First-principles data

Formula, Symmetry, System, Theory, Remark, Result, observed
monoclinic CdZn₂Te₃, Cm, "ordered, space group Cm, 50% unlike pairs", PBE, -, energy relative to the Cm order with 44% unlike pairs -5.894 meV/atom, -
rhombohedral La₂PtGeO₆, R-3, -, PBEsol, -, density 8.471 g/cm³; mean distance to the nearest neighbour 2.044 Å; lattice constant a 5.783 Å; lattice constant c 13.03 Å; mean distance from the Ge site to its 6 nearest neighbours 1.924 Å, -
hexagonal PbBi₅, P-62m, 6 GPa, PBEsol, -, change in volume -8.196 %, -
orthorhombic PbFe₂OS₂, Pmmn, -, SCAN, doubtful: it includes the strain energy of another functional's geometry, energy of formation -0.75 eV per atom, -
rhombohedral LaMn₃F₁₅, R3m, -, r2SCAN, -, largest spin moment on one atom 2.810 μB, -
monoclinic TeSe, C2, "ordered, space group C2, 33% unlike pairs", PBE, doubtful: it includes the strain energy of another functional's geometry, energy relative to the C2 order with 100% unlike pairs 31.45 meV/atom, -
rhombohedral ordered In₀.₆Al₀.₄P, R3m, under uniaxial strain of +2.4% in the [0001] direction, LDA, -, theoretical smallest direct gap 0.832 eV, "In0.6Al0.4P (alloy, P63mc): band gap = 2.23 eV (nanostructure, 300 K, photoluminescence)"
LuHgSn, F-43m, -, PBEsol, -, energy of formation -0.31 eV per atom, -
cubic KYSn₂O₆, Fm-3m, -, PBEsol, -, energy of formation -1.98 eV per atom, -
tetragonal TaIrAl₂, I-4m2, -, revTPSS, -, theoretical band gap 0.00 eV, -
rhombohedral MnS (manganese(II) sulfide), R-3m, "(0001) in-plane biaxial strain of -2.25%, no out-of-plane cell relaxation", PBE, -, net moment 0.00 μB per atom, -
tetragonal RuAg, P4/mmm, -, SevenNet-0 (machine-learned potential), without LO-TO splitting, top optical phonon 217 cm⁻¹, -
Mn2ZrTiO6, R3, -0.75% biaxial strain in the (0001) plane, rigid-ion Morse (force field), -, "energy relative to the unstrained cell 1.426 meV/atom; mean in-plane stress, positive in tension -2.545 GPa", -
tetragonal AgAuSn, I4/mmm, "uniaxially strained by +3% along [110], zero transverse strain", PBEsol, -, mean distance to the nearest neighbour 2.786 Å; shortest distance from Ag to its first shell of neighbours 2.864 Å; longest distance from Ag to its first shell of neighbours 3.115 Å, -
rhombohedral PbZnSeTe, R3m, -, PBEsol, -, lattice constant a 4.130 Å; lattice constant c 20.61 Å; density 7.841 g/cm³; mean distance to the nearest neighbour 2.838 Å, -
rock-salt yttrium arsenide, Fm-3m, -, PET-MAD-S 1.6 (machine-learned potential), -, volume 24.6 Å³ per atom, volume = 24.21 Å³/atom (diffraction)
monoclinic Mg₄GeSnO₈, P2/m, -, PBEsol, -, volume 10.4 Å³ per atom, -
beta-tin monoselenide, -, -, rev-vdW-DF2, -, longest distance from Sn to its first shell of neighbours 3.025 Å, -
FeNi2, I4/mmm, -, PBE, -, net moment 1.27 μB per atom, "FeNi2 (alloy, Fm-3m): saturation moment per atom = 1.444 μB (2 K, SQUID)"
cubic ordered Si₀.₆₂₅Ge₀.₃₇₅, P-43m, -, r2SCAN, -, energy of formation 0.01 eV per atom, -
tetragonal K₂Ca₂AsSb, P4mm, -, PBE, -, volume 36.7 Å³ per atom, -
monoclinic ordered Ge₀.₂₅Si₀.₇₅O₂, C2/m, +2.4% (001) biaxial strain, PBE, -, theoretical smallest direct gap 3.340 eV, -
W2CrN3, P-6m2, -, SevenNet-l3i5 (machine-learned potential), not the ground state; without LO-TO splitting, top optical phonon 497 cm⁻¹, -
Al3P2As, P3m1, -, MACE-MPA-0 (machine-learned potential), -, shear modulus (Hill average) 41.08 GPa; Young's modulus (Hill average) 107.4 GPa; elastic constant C11 157.2 GPa; elastic constant C12 64.92 GPa; elastic constant C13 55.11 GPa; elastic constant C33 169.1 GPa, -
cubic SrSnNbTiO₆, F-43m, +0.75% (001) biaxial strain, PBE, -, "density of states within about 0.2 eV of the Fermi level 0.274 states/eV per atom; energy relative to the unstrained cell 1.350 meV/atom; mean in-plane stress, positive in tension 2.466 GPa", -
SnBiSbTe₄, -, 2D form, PET-MAD-S 1.6 (machine-learned potential), -, lowest optical phonon at the zone centre (negative if imaginary) 27.38 cm⁻¹, -
rhombohedral CoNi₄Si₁₀, R-3m, -, SevenNet-0 (machine-learned potential), -, elastic constant C44 16.68 GPa, -
Pb2Sn2I7Br, -, "sheet, +2% biaxial strain in its plane", HSE06, -, ionization potential 6.74 eV, -
Sr2HfZrO6, Fm-3m, at 5 GPa, PBEsol, -, lattice constant a 8.163 Å; density 6.606 g/cm³; mean distance to the nearest neighbour 2.209 Å, -
monoclinic ordered Ta₀.₄Nb₀.₆As, C2/m, 9 GPa, PBEsol, -, density of states within about 0.2 eV of the Fermi level 0.589 states/eV per atom, -
tetragonal NaLaHf₂O₆, P4/mmm, -, PBE, -, volume 13.8 Å³ per atom, -
trigonal ordered W₀.₅Mo₀.₅S₂, P-3m1, -, PBE+D3(BJ), -, volume 17.3 Å³ per atom, -